| crystal | space group | case | expt. | functional | remark | result |
|---|---|---|---|---|---|---|
| rock-salt sodium iodide | - | P = 0.5 GPa | NaI (Fm-3m) at ambient pressure: volume = 33.90 Å³/atom (diffraction) | PW91 | - | volume 33.7 Å³/atom |
| NbPtSi | No. 216 | P = 16 GPa | - | LDA | - | mean density of states in a window of roughly ±0.2 eV centred on EF 1.201 states/eV per atom; average vF 2.530 10⁵ m/s |
| SrNb2C2 | No. 10 | under biaxial strain of -1% in the (010) plane | - | LDA | - | theoretical Eg 0.00 eV |
| rock-salt sodium fluoride | No. 225 | -1% strain applied along the [110] axis | unstrained NaF (Fm-3m): highest zone-centre phonon = 250.5 cm⁻¹ | MACE-MPA-0 (machine-learned potential) | without LO-TO splitting | maximum zone-center phonon frequency (no LO-TO splitting) 211 cm^-1 |
| Ag6InSn | P4/mmm | +1.5% biaxial strain in the (001) plane | - | LDA | doubtful | mean density of states in a window of roughly ±0.2 eV centred on EF 0.305 states/eV per atom; strain-induced change in total energy 0.907 meV per atom |
| ZrTa3Ge4 | No. 25 | - | - | PBE | - | mean density of states in a window of roughly ±0.2 eV centred on EF 0.444 states/eV per atom |
| W3Mo3B2P2 | No. 38 | under biaxial strain of -2% in the (001) plane | - | SCAN | - | mean density of states in a window of roughly ±0.2 eV centred on EF 0.498 states/eV per atom |
| MnFeNi2 | No. 119 | - | - | MEAM (force field) | - | c44 79.01 GPa; Poisson's ratio νH in the Hill approximation 0.338; polycrystalline longitudinal elastic wave velocity vl 5.516 km/s; speed of sound (shear waves, polycrystal) 2.731 km/s; θD from the mean sound velocity 403.3 K |
| TiMoSeTe3 | - | sheet, on the lattice of WMoSeTe3 | - | PBEsol | doubtful | vacuum work function 5.06 eV |
| cubic perovskite cesium lead bromide | - | - | CsPbBr3 (Pnma): hole mass = 0.24 m_e (single crystal, angle-resolved photoelectron spectroscopy) | GLLB-SC | - | hole eff. mass (directional harmonic avg.) 0.201 m0 |
| NbSi3C2Ge2 | No. 156 | P = 6 GPa | - | LDA | - | mean density of states in a window of roughly ±0.4 eV centred on EF 0.364 states/eV per atom |
| α-chromium(III) oxide | - | - | volume = 9.64 Å³/atom (298 K, diffraction) | LDA | - | volume 8.9 Å³/atom |
| TaNbC2 | No. 174 | - | - | PBEsol | - | volumetric mass density 10.37 g/cm3; mean NN distance 2.155 Å; unit-cell edge length a 5.246 Å; c-axis length 6.006 Å; ⟨d⟩ from the C site to its 5 NNs 2.178 Å |
| Co3Pd | No. 187 | - | - | PBEsol | - | mean density of states in a window of roughly ±0.2 eV centred on EF 0.978 states/eV per atom; average vF 3.042 10⁵ m/s; spin polarisation of the electronic states near the Fermi level -68.36 %; largest local magnetic moment (spin contribution) 1.835 Bohr magnetons |
| gamma-indium monoselenide | - | -3% [0001] uniaxial strain, lateral dimensions fixed | unstrained InSe (R3m): band gap = 1.26 eV (300 K, Photoluminescence) | PBE+D3(BJ) | - | theoretical Eg 0.18 eV |
| Ge2SiC | No. 160 | - | - | LDA | - | volume 15.9 Å³/atom |
| PtTe2 | P-3m1 | - | - | r²SCAN | - | mean density of states in a window of roughly ±0.2 eV centred on EF 0.394 states/eV per atom; average vF 5.945 10⁵ m/s |
| CdHgS2 | No. 156 | - | - | HSE03 | - | theoretical Eg 0.93 eV |
| HfVPtTe6 | No. 156 | - | - | LDA | - | mean density of states in a window of roughly ±0.2 eV centred on EF 0.514 states/eV per atom; spin polarisation of the electronic states near the Fermi level 51.72 %; largest local magnetic moment (spin contribution) 1.458 Bohr magnetons |
| α-Sn | Fd-3m | - | volume = 34.19 Å³/atom (diffraction) | vdW-DF2 | - | volume 41.6 Å³/atom |
| NiAg | R-3m | at 1.5 GPa | - | PBE | - | average vF 3.039 10⁵ m/s; largest local magnetic moment (spin contribution) 0.366 Bohr magnetons |
| K5AgTe3 | No. 189 | - | - | LDA | - | volume 38.3 Å³/atom |
| Ni3Cu3Sn2 | No. 6 | P = 6 GPa | - | revPBE | - | volume 13.4 Å³/atom |
| K2OsCl5Br | I4mm | -3% biaxial strain in the (001) plane | - | PBE | - | unit-cell edge length a 6.890 Å; c-axis length 10.47 Å; volumetric mass density 3.512 g/cm3; mean NN distance 2.608 Å; shortest Cl–neighbor distance in the first coordination shell 2.341 Å; longest center-to-vertex distance in the Cl coordination polyhedron 2.371 Å |